Simulation summary

formula; symmetry; experiment; theory; remark; result
Pd7Hg3Ba2O14; C2/m, #12; -; DFT (r2SCAN); -; calculated E_gap 0.00 eV
PtAlGe; F-43m; -; DFT (r2SCAN); -; "intensity reflection coefficient at 450 nm 37 %; intensity reflection coefficient at 550 nm 39 %; intensity reflection coefficient at 633 nm 53 %; intensity reflection coefficient at 650 nm 57 %"
SbPO2F6; P-1, #2; -; r2SCAN+rVV10 shifted to the HSE06 gap; -; "n(0) 1.47; high-frequency dielectric constant 2.16; refractive index at a wavelength of 589 nm 1.48; long-wavelength birefringence 0.025; optical birefringence at 589 nm 0.025; Abbe number Vd 84"
C5H6N10O; P-1, #2; -; r2SCAN+rVV10; -; "electric field gradient Vzz at O 20.1 ×10²¹ V/m²; asymmetry parameter of the electric field gradient at O 0.47; O quadrupolar coupling constant CQ (absolute value) 12.5 MHz; highest zero-field quadrupole resonance frequency of the O nuclei 3.60 MHz"
SnAlTa6; Pm-3, #200; -; DFT (r2SCAN); -; "colour parameter L* 80; CIE 1976 a* coordinate -2; CIELAB yellow-blue coordinate b* 3; chroma C* 4"
OsCoCaO6; P312, #149; -; r2SCAN+U; -; "minimum cobalt–oxygen bond distance d_min 1.88 Å; minimum osmium–oxygen bond distance d_min 1.88 Å; minimum calcium–oxygen bond distance d_min 2.38 Å"
FeMnY2; R3m, #160; -; r2SCAN+rVV10; -; "4d orbital population per Y atom (occupied states) 2.0; centre of gravity of the occupied Y 4d states with respect to the Fermi energy -1.49 eV; 3d orbital population per Mn atom (occupied states) 5.8; centre of gravity of the occupied Mn 3d states with respect to the Fermi energy -2.82 eV; 3d orbital population per Fe atom (occupied states) 6.8; centre of gravity of the occupied Fe 3d states with respect to the Fermi energy -2.74 eV"
Hf6C3O2N; C2/m, #12; -; DFT (r2SCAN); -; "absorptive part of the interband relative permittivity at 0.5 eV 80; absorptive part of the interband relative permittivity at 0.75 eV 63; absorptive part of the interband relative permittivity at 1 eV 31; absorptive part of the interband relative permittivity at 1.25 eV 16; absorptive part of the interband relative permittivity at 1.5 eV 12; absorptive part of the interband relative permittivity at 2 eV 9.7"
Ba8P5; C2/m, #12; -; r2SCAN+rVV10; -; "mean atoms-in-molecules (AIM) charge on Ba 1.21 e; mean atoms-in-molecules (AIM) charge on P -1.93 e"
Pt6PdLa2B; R-3m, #166; -; DFT (r2SCAN); -; "minimum platinum–boron bond distance d_min 2.10 Å; minimum palladium–platinum bond distance d_min 2.69 Å; minimum lanthanum–platinum bond distance d_min 3.07 Å"
ice XI (H2O); -; volume = 10.72 Å³/atom (diffraction); r2SCAN+rVV10; -; volume 9.9 Å3/atom
Zr4ScTe8; R-3m, #166; -; r2SCAN+rVV10; metallic, and in good metals electrons carry most of the heat; "bulk-to-shear modulus ratio 1.53; longitudinal sound velocity vL 3.79 km/s; transverse elastic wave velocity vt 2.24 km/s; average sound velocity 2.48 km/s; Debye temperature TD 240 K; minimum phonon thermal conductivity 0.49 W/m-K"